DFT results

Q: What does PET-MAD-S 1.6 (machine-learned potential) give for monoclinic GaAlHgSe₂ (C2/m, #12)?
A: The bulk elastic modulus is 18 GPa.

Task: estimate the PET-OMat-S (machine-learned potential) result for orthorhombic Ni₄Co₂PdPt₅ (Imm2, #44).
Answer: bulk elastic modulus 193 GPa

Task: estimate the MACE-MPA-0 (machine-learned potential) result for tetragonal Cu₂Ni₅Ti (I4/mmm, #139).
Answer: bulk elastic modulus 164 GPa

Q: What does HISS give for cubic NiUSr₂O₆ (Fm3̄m, #225) (remark: doubtful)?
A: The bulk elastic modulus is 141 GPa.

Task: estimate the PET-OMat-S (machine-learned potential) result for monoclinic Al₂Co₄Si₃Ge (Cm, #8).
Answer: bulk elastic modulus 161 GPa

Q: What does MACE-MPA-0 (machine-learned potential) give for Zr2PdAl (P4/mmm)?
A: The bulk elastic modulus is 115 GPa.

Q: What does MACE-MPA-0 (machine-learned potential) give for Ta9Mo (C2/m)?
A: The bulk elastic modulus is 215 GPa.

Task: estimate the GGA-PBEsol result for Ni2AgAl3 (P4/mmm).
Answer: bulk elastic modulus 144 GPa

Q: What does GGA-PBEsol give for hexagonal CoScGe (P6̄2m, #189)?
A: The bulk elastic modulus is 146 GPa.

Task: estimate the PET-OMat-S (machine-learned potential) result for rhombohedral Hf₄Ca₃SrSb₈ (R3̄m, #166).
Answer: bulk elastic modulus 56 GPa

Task: estimate the GGA-PBEsol result for cubic perovskite strontium ferrate(IV) (Pm3̄m, #221).
Answer: bulk elastic modulus 168 GPa
In the lab, SrFeO3 (Pm-3m) shows a bulk modulus of 146 GPa.

Task: estimate the GGA-PBEsol result for monoclinic GaIn₃NAs₃ (Cm, #8).
Answer: bulk elastic modulus 68 GPa